| Formula | Space group | Case | Theory | Remark | Result | lab value |
|---|---|---|---|---|---|---|
| face-centered cubic Pd | - | ε_biax = +0.75% in the (111) plane | r2SCAN | - | intrinsic resistivity at 300 K 9.8 μΩ·cm | unstrained Pd (fcc, Fm-3m): resistivity = 10.8 μΩ cm (273 K) |
| RhIrHfSc | F-43m | - | HSE06 | - | average volume per atom 17.0 Å^3/atom | - |
| CsCl-type InPd | - | uniaxial strain ε = +1.5% along [111] | WC | - | electronic density of states near the Fermi level (within about 0.2 eV) 0.369 states/eV per atom; average Fermi velocity 9.572 10⁵ m/s | - |
| NbTa3Hf2C4 | C2 | - | PBEsol | - | bulk modulus 227 GPa | - |
| BaHOBr | P63mc | - | HSE06 | without LO-TO splitting | maximum zone-center phonon frequency (no LO-TO splitting) 3802 1/cm | - |
| Au2InAlS2Se2 | C2 | -1% biaxial strain in the (010) plane | r²SCANh | - | calculated minimum direct band gap 2.828 eV | - |
| CdZnBa2 | Fm-3m | - | PBEsol | - | formation energy per atom -0.19 eV per atom | - |
| SrPtCuZn | R3m | - | PBEsol | - | electronic density of states near the Fermi level (within about 0.2 eV) 0.387 states/eV per atom; average Fermi velocity 6.139 10⁵ m/s | - |
| VTiO3 | R3c | - | HSE06 | not the ground state | magnetization M 0.60 μ_B/atom | - |
| Pt3Ir | P4/mmm | - | LDA | - | average Fermi velocity 3.496 10⁵ m/s | - |
| PtGe2 | Pnnm | - | HSE12 | - | average volume per atom 17.4 Å^3/atom | volume = 17.39 Å³/atom (diffraction) |
| Nb8TiHf | Cmmm | ε_biax = +3% in the (010) plane | PBEsol | doubtful | elastic strain energy 9.608 meV atom⁻¹ | - |